Calculated properties

tetragonal Ge2 V1 (space group I4/mmm, #139) / PBEsol / polycrystalline longitudinal sound velocity 6.289 km/s / vt (polycrystal) 3.866 km/s / ΘD (elastic) 522.8 K
cubic Cd6 Mo1 (space group Fm-3m, #225) / PET-OMat-S (machine-learned potential) / polycrystalline longitudinal sound velocity 3.889 km/s / vt (polycrystal) 2.187 km/s / ΘD (elastic) 258.1 K
inverse Heusler Fe2CoGe / SevenNet-0 (machine-learned potential) / polycrystalline longitudinal sound velocity 5.024 km/s / vt (polycrystal) 1.565 km/s / ΘD (elastic) 233.4 K
cubic O6 Ru1 Sr2 Ti1 (space group Fm-3m, #225) / PET-OMat-S (machine-learned potential) / polycrystalline longitudinal sound velocity 7.255 km/s / vt (polycrystal) 4.049 km/s / ΘD (elastic) 581.2 K
cubic Ca2 Ge1 Zn1 (space group Fm-3m, #225), in the Ca2ZnSn lattice / r2SCAN / polycrystalline longitudinal sound velocity 4.258 km/s / vt (polycrystal) 2.756 km/s / ΘD (elastic) 301.6 K
MgCu2SiSSe3 (space group P1), P1 order with 50% unlike pairs / PBEsol / polycrystalline longitudinal sound velocity 4.804 km/s / vt (polycrystal) 2.360 km/s / ΘD (elastic) 287.4 K
cubic Co1 H6 Rb3 (space group Fm-3m, #225) / MACE-MPA-0 (machine-learned potential) / polycrystalline longitudinal sound velocity 3.445 km/s / vt (polycrystal) 1.887 km/s / ΘD (elastic) 253.8 K
cubic Cs2 F6 Hg1 (space group Fm-3m, #225) / PET-MAD-S 1.6 (machine-learned potential) / polycrystalline longitudinal sound velocity 2.400 km/s / vt (polycrystal) 1.399 km/s / ΘD (elastic) 167.7 K
Heusler HfNi2Sn / CHGNet 0.3.0 (machine-learned potential) / polycrystalline longitudinal sound velocity 3.724 km/s / vt (polycrystal) 0.916 km/s / ΘD (elastic) 125.0 K [experiment: Debye temperature 280 K (calorimetric, low-temperature specific heat)]
pyrite-type PbO2 / PET-OMat-S (machine-learned potential) / polycrystalline longitudinal sound velocity 4.556 km/s / vt (polycrystal) 2.386 km/s / ΘD (elastic) 333.5 K
orthorhombic Au1 Sn1 (space group Cmmm, #65) / PBEsol / polycrystalline longitudinal sound velocity 2.815 km/s / vt (polycrystal) 0.644 km/s / ΘD (elastic) 79.22 K
cubic perovskite BaTiO3 / PET-MAD-S 1.6 (machine-learned potential) / polycrystalline longitudinal sound velocity 7.278 km/s / vt (polycrystal) 4.339 km/s / ΘD (elastic) 612.3 K [experiment: BaTiO3 (P4mm): longitudinal speed of sound 5.65 km/s (293 K, sample density 5.5 g/cm3), transverse speed of sound 3160 m/s (298 K, poled ceramic, constant D)]
Mo3Zn (space group Pm-3n) / PET-OMat-S (machine-learned potential) / polycrystalline longitudinal sound velocity 5.164 km/s / vt (polycrystal) 2.015 km/s / ΘD (elastic) 274.7 K
cubic Si4 V1 (space group Im-3m, #229) / MACE-MPA-0 (machine-learned potential) / polycrystalline longitudinal sound velocity 7.289 km/s / vt (polycrystal) 3.890 km/s / ΘD (elastic) 515.4 K
cubic Co4 Cu1 Ti1 (space group F-43m, #216), in the TiCo4Pt lattice / MACE-MPA-0 (machine-learned potential) / polycrystalline longitudinal sound velocity 5.746 km/s / vt (polycrystal) 2.968 km/s / ΘD (elastic) 427.4 K
orthorhombic B2 Co3 Zn2 (space group Cmmm, #65) / PBEsol / polycrystalline longitudinal sound velocity 5.917 km/s / vt (polycrystal) 3.029 km/s / ΘD (elastic) 475.8 K